DFT results

With PBEsol, we obtain for MoW₃Si₈ [C2/m, No. 12] a volume of 13.4 Å³ per atom.
With HSE06, we obtain for GeSb₂S₄ [R3m, No. 160] (remark: doubtful: the step to a band edge, which was taken from another method's bands, may not hold here) a calculated smallest direct gap of 0.276 eV.
Calculations on alpha-quartz GeO₂ (+1.2% biaxial strain parallel to (0001)) with HSE06@PBE yield a calculated smallest direct gap of 5.300 eV. When unstrained GeO2 (hexagonal, quartz type, P3121) is measured, the band gap is 6.6 eV.
Calculations on CrZr₂B₂ [P4/mbm, No. 127] (+3% biaxial strain parallel to (001)) with PW91 (remark: not the ground state) yield a magnetic moment of 0.23 μB per atom.
Calculations on m-ZrO₂ (-2.25% biaxial strain parallel to (010)) with AM05 yield a calculated band gap of 3.76 eV. Measurements on unstrained ZrO2 (P21/c) find a band gap of 5.5 eV.
With LDA, we obtain for Ni₂HfCaC₂ [P4̄m2, No. 115] (remark: without LO-TO splitting) a highest zone-center phonon of 926 cm⁻¹.
Calculations on Cu3Sn [P63/mmc] with LDA yield a volume of 13.5 Å³ per atom. As measured, Cu3Sn (Cmcm) has a volume of 14.29 Å³/atom (293 K, diffraction).
With rev-vdW-DF2, we obtain for CdSe [Cmcm] a calculated band gap of 0.00 eV. In the lab, CdSe (hexagonal, P63mc) shows a band gap of 1.74 eV.
With r2SCAN, we obtain for ScMgS₂I [I4̄m2, No. 119] (+1.5% biaxial strain parallel to (001)) an energy relative to the unstrained cell of 1.894 meV/atom and a mean in-plane stress, positive in tension of 0.775 GPa.
Calculations on ScGe₂SbTe₅ [P3m1, No. 156] (-1% biaxial strain parallel to (0001)) with rev-vdW-DF2 yield a lattice constant a of 4.172 Å, a lattice constant c of 17.20 Å, a density of 6.085 g/cm³, a mean distance to the nearest neighbour of 2.921 Å, a shortest distance from Te to its first shell of neighbours of 2.878 Å and a longest distance from Te to its first shell of neighbours of 3.257 Å.
Calculations on NiCo₃GeSi₃ [R3, No. 146] with PBEsol (remark: doubtful: it includes the strain energy of another functional's geometry) yield a formation energy of -0.57 eV per atom.
Calculations on a sheet of PbO (+0.5% biaxial strain in its plane) with PBE yield a mean distance to the nearest neighbour of 2.349 Å, a height between the outermost atoms of 2.381 Å, a shortest distance from O to its first shell of neighbours of 2.349 Å and a longest distance from O to its first shell of neighbours of 2.349 Å.